Calculated properties

## ScTi₂Nb₅S₁₂ [P321]
DFT (r2SCAN) results
largest atomic moment: 0.47 μB
magnetisation: 0.00 T
size of the spin polarisation at Fermi level: 0.00 %
lead of parallel spins over the best other order: -15 meV per magnetic atom

## La2ScGa [I4/mmm]
DFT (r2SCAN) results
largest atomic moment: 0.23 μB
magnetisation: 0.08 T
size of the spin polarisation at Fermi level: 50 %

## ZrNb₃Mn₈ [P4̄m2]
DFT (r2SCAN) results
largest atomic moment: 3.12 μB
magnetisation: 0.00 T
size of the spin polarisation at Fermi level: 0.00 %

## Y4O5 [P2]
DFT (r2SCAN) results
remark: the magnetic order is undecided
largest atomic moment: 0.70 μB
magnetisation: 0.02 T
lead of parallel spins over the best other order: 0.0 meV per magnetic atom

## NaNiMn₁₂Fe₃W₆O₃₆ [P1]
r2SCAN+U results
largest atomic moment: 4.15 μB
magnetisation: 0.74 T
lead of parallel spins over the best other order: -70 meV per magnetic atom

## FePtGa [P6₃/mmc]
DFT (r2SCAN) results
largest atomic moment: 3.16 μB
magnetisation: 0.85 T
size of the spin polarisation at Fermi level: 47 %
lead of parallel spins over the best other order: 39 meV per magnetic atom

## TiAg [P3̄m1]
DFT (r2SCAN) results
largest atomic moment: 0.49 μB
magnetisation: 0.00 T
size of the spin polarisation at Fermi level: 0.00 %
lead of parallel spins over the best other order: -8.1 meV per magnetic atom

## PbCu₂O₄ [I4₁/a]
DFT (r2SCAN) results
largest atomic moment: 0.57 μB
magnetisation: 0.00 T
lead of parallel spins over the best other order: -9 meV per magnetic atom

## V3BO [Cmcm]
DFT (r2SCAN) results
largest atomic moment: 1.52 μB
magnetisation: 0.00 T
size of the spin polarisation at Fermi level: 0.00 %
lead of parallel spins over the best other order: -122 meV per magnetic atom

## MnCo₂ZnAl₄ [R3̄m]
DFT (r2SCAN) results
largest atomic moment: 3.24 μB
magnetisation: 0.00 T
size of the spin polarisation at Fermi level: 0.00 %
lead of parallel spins over the best other order: -20 meV per magnetic atom

## ZnSc₂CrO₆ [Pmc2₁]
r2SCAN+U results
remark: the magnetic order is undecided
largest atomic moment: 1.64 μB
magnetisation: 0.21 T
lead of parallel spins over the best other order: 0.0 meV per magnetic atom

## CuAuCrO₅ [R3̄]
r2SCAN+U results
largest atomic moment: 0.87 μB
magnetisation: 0.00 T
lead of parallel spins over the best other order: -17 meV per magnetic atom

## Fe3AgAl2B3 [Cmcm]
DFT (PBEsol) results
remark: the magnetic order is undecided
largest atomic moment: 1.16 μB
magnetisation: 0.43 T
size of the spin polarisation at Fermi level: 10 %
lead of parallel spins over the best other order: 0.0 meV per magnetic atom

## MgHfZn₂ [P3]
DFT (r2SCAN) results
remark: the magnetic order is undecided
largest atomic moment: 0.70 μB
magnetisation: 0.00 T
size of the spin polarisation at Fermi level: 0.00 %
lead of parallel spins over the best other order: -2 meV per magnetic atom

## CrP₂O₆ [I4/mmm]
r2SCAN+U+rVV10 results
largest atomic moment: 2.96 μB
magnetisation: 0.00 T
lead of parallel spins over the best other order: -161 meV per magnetic atom

## AlMoO₄ [Cmmm]
DFT (r2SCAN) results
largest atomic moment: 0.31 μB
magnetisation: 0.00 T
lead of parallel spins over the best other order: -31 meV per magnetic atom

## Bi₂Ni₂S₅ [P3̄]
r2SCAN+rVV10 results
remark: the magnetic order is undecided
largest atomic moment: 1.37 μB
magnetisation: 0.03 T

## MnCr₂VTe₆ [R3̄]
SCAN results
largest atomic moment: 4.15 μB
magnetisation: 0.55 T
size of the spin polarisation at Fermi level: 91 %
lead of parallel spins over the best other order: 47 meV per magnetic atom

## Ba2MnO4 [I4/mmm]
r2SCAN+U results
largest atomic moment: 2.62 μB
magnetisation: 0.00 T
lead of parallel spins over the best other order: -27 meV per magnetic atom

## copper chromite (CuCr₂O₄) [Pnma]
r2SCAN+U results
largest atomic moment: 2.43 μB
magnetisation: 0.83 T
lead of parallel spins over the best other order: -93.1 meV per magnetic atom
experiment: CuCr2O4 (Fddd): ordered moment 2.61 μB (for Cr, 2 K, neutron powder diffraction); CuCr2O4 (I41/amd): net moment 0.104 μB/atom (at 2 K, by SQUID magnetometry, on a powder)

## MnRhZrO5 [P-1]
r2SCAN+U results
largest atomic moment: 3.73 μB
magnetisation: 0.27 T
size of the spin polarisation at Fermi level: 100 %
lead of parallel spins over the best other order: -5 meV per magnetic atom

## NiScGa2S5 [R3m]
r2SCAN+rVV10 results
largest atomic moment: 0.87 μB
magnetisation: 0.00 T
size of the spin polarisation at Fermi level: 0.00 %
lead of parallel spins over the best other order: -11 meV per magnetic atom

## Co₇TaO₁₂ [P1]
r2SCAN+U results
largest atomic moment: 2.97 μB
magnetisation: 0.12 T
lead of parallel spins over the best other order: -26 meV per magnetic atom

## Cs₃Fe₃(BO₃)₄ [P4̄3m]
r2SCAN+U results
remark: the magnetic order is undecided
largest atomic moment: 3.82 μB
magnetisation: 0.13 T
lead of parallel spins over the best other order: -21 meV per magnetic atom

## ferric titanate (Fe₂TiO₅) [Pm]
r2SCAN+U results
largest atomic moment: 3.70 μB
magnetisation: 0.00 T
lead of parallel spins over the best other order: -210 meV per magnetic atom

## TiW₂O₆ [P4₂/mnm]
r2SCAN+U results
largest atomic moment: 0.92 μB
magnetisation: 0.00 T
lead of parallel spins over the best other order: -46 meV per magnetic atom

## YFeAlSi₂ [P3m1]
DFT (r2SCAN) results
largest atomic moment: 2.81 μB
magnetisation: 0.00 T
size of the spin polarisation at Fermi level: 0.00 %
lead of parallel spins over the best other order: -145 meV per magnetic atom

## Mn₃RuGaSb₅ [P3m1]
r2SCAN+rVV10 results
remark: the magnetic order is undecided
largest atomic moment: 3.93 μB
magnetisation: 0.59 T
size of the spin polarisation at Fermi level: 13 %
lead of parallel spins over the best other order: 1 meV per magnetic atom

## Cs3OsO4 [I4/mmm]
DFT (r2SCAN) results
remark: the magnetic order is undecided
largest atomic moment: 0.34 μB
magnetisation: 0.06 T
lead of parallel spins over the best other order: -1 meV per magnetic atom

## Bi₂NiS₅ [C2/m]
r2SCAN+rVV10 results
largest atomic moment: 1.35 μB
magnetisation: 0.00 T
lead of parallel spins over the best other order: -25 meV per magnetic atom

## La₂FeS₄ [I4̄m2]
r2SCAN+rVV10 results
largest atomic moment: 3.24 μB
magnetisation: 0.00 T
size of the spin polarisation at Fermi level: 0.00 %
lead of parallel spins over the best other order: -86 meV per magnetic atom

## CuMnSBr [Pmn2₁]
r2SCAN+U+rVV10 results
largest atomic moment: 4.25 μB
magnetisation: 0.00 T
lead of parallel spins over the best other order: -64 meV per magnetic atom